- trigonal Ge₂SiSn [P3m1], under an applied pressure of 1.5 GPa: r2SCAN cell parameter a 4.078 Å, lattice constant c 6.776 Å, theoretical density 4.969 g/cc, average nearest-neighbour interatomic distance 2.481 Å, minimum first-shell distance around Ge 2.449 Å, d_max from Ge to its first coordination shell 2.559 Å
- AlSb, +0.8% (110) biaxial strain: PBEsol (remark: without LO-TO splitting) highest Γ-point phonon frequency 309 cm^-1; vs experiment: unstrained AlSb (F-43m): highest zone-centre phonon 319 cm⁻¹ (infrared reststrahlen reflectivity)